Simulation summary

When the (100) surface of KNa4I5 (Immm) (4.6 Å film) is calculated with HSE12, the calculated lowest direct band-gap energy E_dir is 4.753 eV. When a 2D form of Y₂CI₂ (No. 164) (2-layer slab) is calculated with HSE06+D3, the calculated lowest direct band-gap energy E_dir is 1.612 eV and the directionally averaged hole effective mass (harmonic mean) is 0.346 m0. When a sheet of YSI (Pmmn) (2 layers) is calculated with HSE06+D3, the calculated lowest direct band-gap energy E_dir is 3.736 eV and the directionally averaged hole effective mass (harmonic mean) is 0.435 m0. When the (11-20) surface of In4AlAs3Sb2 (R3m) (4.4 Å film) is calculated with HSE12, the calculated lowest direct band-gap energy E_dir is 2.397 eV. When MgHg₄Se₅ (No. 119) is calculated with HSE06 hybrid DFT, the calculated lowest direct band-gap energy E_dir is 0.422 eV. When InAlN₂ (No. 33) is calculated with MVS, the calculated lowest direct band-gap energy E_dir is 2.427 eV. In experiments on Al0.5In0.5N (alloy, wurtzite, P63mc), the optical gap is 2.56 eV (film, sputtered on sapphire, degenerate n-type 10^20-10^21 cm-3, Burstein-Moss shifted). We ran r2SCAN meta-GGA on a (112̄0)-oriented RbMgSbBr₆ surface (No. 149) (14.1 Å thick film) and found that its calculated lowest direct band-gap energy E_dir is 3.088 eV. We ran HSE06@PBE on the (100) surface of Ge4Si (C2/m) (17.2 Å film, hydrogen-capped) and found that its calculated lowest direct band-gap energy E_dir is 1.500 eV. In the lab, Si0.2Ge0.8 (hexagonal (lonsdaleite, 2H) random alloy, P63/mmc) shows a band gap of 0.57 eV (nanostructure, 4 K, photoluminescence). When a (010)-oriented BaGaSnSb₃ surface (No. 11) (9.0 Å thick film) is calculated with HSE06 hybrid DFT (remark: doubtful: the gap is so narrow that the bands may be crossed or inverted), the calculated lowest direct band-gap energy E_dir is 0.063 eV. We ran HSE12s on a 2D form of Hf₃S₂Se₂Te₂ (No. 5) (1 layer thick) and found that its calculated lowest direct band-gap energy E_dir is 1.841 eV. When a (001)-oriented BiGaO₃ surface (No. 54) (19.8 Å thick film) is calculated with HSE06 hybrid DFT, the calculated lowest direct band-gap energy E_dir is 3.048 eV. We ran r2SCAN meta-GGA on a (311)-oriented ThS₂ surface (No. 225) (11.9 Å thick film) and found that its calculated lowest direct band-gap energy E_dir is 2.565 eV. We ran LAK on a (100)-oriented Ge₂STe surface (No. 11) (5.8 Å thick film) (remark: doubtful: the cell's symmetry or starting geometry may have kept it from a lower structure) and found that its calculated lowest direct band-gap energy E_dir is 1.165 eV. When BaCaSi (No. 62) is calculated with HISS+SOC, the calculated lowest direct band-gap energy E_dir is 0.833 eV. We ran HSE06 hybrid DFT on a (112̄0)-oriented Ga₂Al₂NP₃ surface (No. 156) (9.2 Å thick film) and found that its calculated lowest direct band-gap energy E_dir is 2.382 eV. We ran HSE06+D3 on a 2D form of ScSbSe₂Te (No. 8) (2-layer slab) and found that its calculated lowest direct band-gap energy E_dir is 0.588 eV. We ran r2SCAN+D4 on a 2D form of GaAlSe₃ (No. 36) (1 layer thick) and found that its calculated lowest direct band-gap energy E_dir is 2.598 eV. When the (11-20) surface of Cd4ZnSSe4 (R3m) (4.2 Å film) is calculated with HISS, the calculated lowest direct band-gap energy E_dir is 3.256 eV. We ran HISS+SOC on MgPb4Se5 (C2/m) and found that its calculated lowest direct band-gap energy E_dir is 0.940 eV. When HgZnSSe (No. 17) is calculated with HLE17, the calculated lowest direct band-gap energy E_dir is 1.054 eV. We ran HSE12 on In4Se3S (Pm) and found that its calculated lowest direct band-gap energy E_dir is 1.628 eV. We ran HSE12 on a (010)-oriented KNa₂P surface (No. 59) (16.0 Å thick film) and found that its calculated lowest direct band-gap energy E_dir is 1.112 eV. We ran HSE06 hybrid DFT on KCuTe (No. 187) and found that its calculated lowest direct band-gap energy E_dir is 1.616 eV and its directionally averaged hole effective mass (harmonic mean) is 0.290 m0. When a (101)-oriented BaAl₂Te₄ surface (No. 125) (5.2 Å thick film) is calculated with HSE06 hybrid DFT, the calculated lowest direct band-gap energy E_dir is 2.892 eV. We ran r2SCAN meta-GGA on the (110) surface of In3Se2S2 (C2/m) (14.8 Å film) and found that its calculated lowest direct band-gap energy E_dir is 0.592 eV. We ran HSE06 hybrid DFT on BeZn2Te3 (Imm2) and found that its calculated lowest direct band-gap energy E_dir is 2.781 eV. When a (112̄0)-oriented TlCdAsBr₆ surface (No. 149) (10.4 Å thick film) is calculated with HSE06 hybrid DFT, the calculated lowest direct band-gap energy E_dir is 3.973 eV. When KAgF₆ (No. 166) is calculated with HSEsol, the calculated lowest direct band-gap energy E_dir is 3.609 eV. When Ba2CaAg2S4 (C2/m) is calculated with DFT (PBEsol), the calculated lowest direct band-gap energy E_dir is 1.391 eV. We ran HSE06 hybrid DFT on GaGe₂Sb (No. 122) (remark: doubtful) and found that its calculated lowest direct band-gap energy E_dir is 0.298 eV. When a (010)-oriented K₂Li₃Br₅ surface (No. 12) (6.3 Å thick film) is calculated with DFT (PBEsol), the calculated lowest direct band-gap energy E_dir is 3.929 eV. When Mg2SeI2 (R-3m) is calculated with HSE06+D3, the calculated lowest direct band-gap energy E_dir is 3.879 eV and the directionally averaged hole effective mass (harmonic mean) is 0.602 m0.